Calculated properties

At the GGA-PBE level, BaZnSbH (P4/nmm) (no spin) shows a cell volume per atom of 24.1 Å3/atom.
At the HSE level, GaO (P6_3/mmc) shows a cell volume per atom of 13.8 Å3/atom.
According to r²SCAN+rVV10, CaTl2GeTe4 (I-42m) has a cell volume per atom of 32.6 Å3/atom.
At the HSE level, Sc2(BO3)F3 (P321) shows a cell volume per atom of 11.3 Å3/atom.
At the r²SCAN level, Sn9Au6Mg5 (R3m) shows a cell volume per atom of 24.1 Å3/atom.
At the r²SCAN level, TlAgF6 (P42/m) shows a cell volume per atom of 12.4 Å3/atom.
Measurements on AgCsCl2 (Cmcm) find a volume of 29.84 Å³/atom (diffraction). According to r²SCAN, AgCsCl2 (I-42d) has a cell volume per atom of 31.6 Å3/atom.
At the r²SCAN level, Na2Ca2O6 (I2_13) shows a cell volume per atom of 11.8 Å3/atom.
According to r²SCANh, ZnLiNaS2 (P3m1) has a cell volume per atom of 18.2 Å3/atom.
At the r²SCAN+rVV10 level, LiBaVO4 (Cc) shows a cell volume per atom of 15.0 Å3/atom.
At the r²SCAN+D4 level, BiLaO2Te (I4mm) shows a cell volume per atom of 21.1 Å3/atom.
At the HSEsol level, Tl3SbS3 (R3m) shows a cell volume per atom of 27.4 Å3/atom.
At the GGA-PBE level, Sr2Co17 (R-3m) shows a cell volume per atom of 13.3 Å3/atom.
At the r²SCAN+U level, V2Na7F11 (C2/m) shows a cell volume per atom of 13.3 Å3/atom.
At the r²SCAN+rVV10 level, Cr2RbCsBr6 (P2_1) shows a cell volume per atom of 31.0 Å3/atom.
At the r²SCAN level, Al4CoCe (Pmma) shows a cell volume per atom of 17.5 Å3/atom.
According to r²SCAN, Sn2Pt2Y (P2_1/m) has a cell volume per atom of 21.9 Å3/atom.
According to r²SCAN+rVV10, Zr3Se2S4 (P3m1) has a cell volume per atom of 23.8 Å3/atom.
At the r²SCAN+U level, Mn2K3F7 (I4/mmm) shows a cell volume per atom of 15.7 Å3/atom.
According to r²SCAN, AlPtLa (P2_1/m) has a cell volume per atom of 21.9 Å3/atom.
At the r²SCAN level, Fe11Ba5BO23 (P3) shows a cell volume per atom of 14.6 Å3/atom.
At the r²SCAN+U level, VCo3Li2O8 (R-3m) shows a cell volume per atom of 9.2 Å3/atom.
According to r²SCAN, Hg4KSb3 (R-3m) has a cell volume per atom of 32.8 Å3/atom.
At the r²SCAN level, Ni2BO4 (Fd-3m) shows a cell volume per atom of 8.0 Å3/atom.
At the GGA-PBE level, Hg2SI2 (P3m1) shows a cell volume per atom of 35.3 Å3/atom.
According to GGA-PBE, PtSnSe (R3) has a cell volume per atom of 21.5 Å3/atom.
At the r²SCAN level, MnNi2GaH (P4/mmm) shows a cell volume per atom of 10.0 Å3/atom.
According to GGA-PBE, La2CuZn5 (Amm2) has a cell volume per atom of 20.0 Å3/atom.
According to r²SCAN, MgCrAs (P4/nmm) has a cell volume per atom of 17.7 Å3/atom.
At the r²SCAN level, Cl6O4F8 (P-1) shows a cell volume per atom of 18.6 Å3/atom.
At the r²SCAN level, Rh6MgSb4 (P-6m2) shows a cell volume per atom of 17.8 Å3/atom.
At the r²SCAN+rVV10 level, Li3SbTe3 (P31m) shows a cell volume per atom of 34.7 Å3/atom.